Computed values

PBEsol run on Cu₅Co₃(112̄0) slab (R3̄m, #166), thickness t = 4.9 Å finished: calculated band gap = 0.00 eV
GAM run on Rh₅Cr (Amm2, #38) finished: calculated band gap = 0.00 eV
r2SCAN+rVV10 run on YBaNO(0 1 0) slab (Pca2₁, #29), thickness t = 8.4 Å finished: calculated band gap = 1.19 eV
BEEF-vdW run on KCNSe(0 1 0) slab (P2₁/c, #14), thickness t = 3.7 Å finished: calculated band gap = 3.11 eV
r2SCAN+D3(BJ)-ATM run on TaZrBa₂O₆ (Fm3̄m, #225) finished: calculated band gap = 0.00 eV
HSE06 run on Sc2NiCu6 (C2/m) finished: calculated band gap = 0.00 eV
r²SCAN run on Zn₆Ni₅Co (Cmmm, #65) finished: calculated band gap = 0.00 eV
WC run on strontium mononitride(1 1 0) slab (C2/m, #12), thickness t = 9.0 Å finished: calculated band gap = 0.00 eV
DD-r2SCANH run on Cu₂NaKRb₂As₂ (Pm, #6) finished: calculated band gap = 1.89 eV
DD-r2SCANH run on Li₆P₂Te₇Se (Pm, #6) finished: calculated band gap = 1.90 eV
r²SCAN run on Hf₂Ge(1 0 1) slab (I4/mcm, #140), thickness t = 8.2 Å finished: calculated band gap = 0.00 eV; vs experimental value: bulk Hf2Ge (I4/mcm): band gap 0 eV (metallic, no gap)
HSE06 run on rubidium tin trichloride(0 1 0) slab (Amm2, #38), thickness t = 15.2 Å (remark: doubtful: the cells may differ in a second way, such as a distortion that only some of them made, so their differences needn't come from the stated change) finished: calculated band gap = 2.94 eV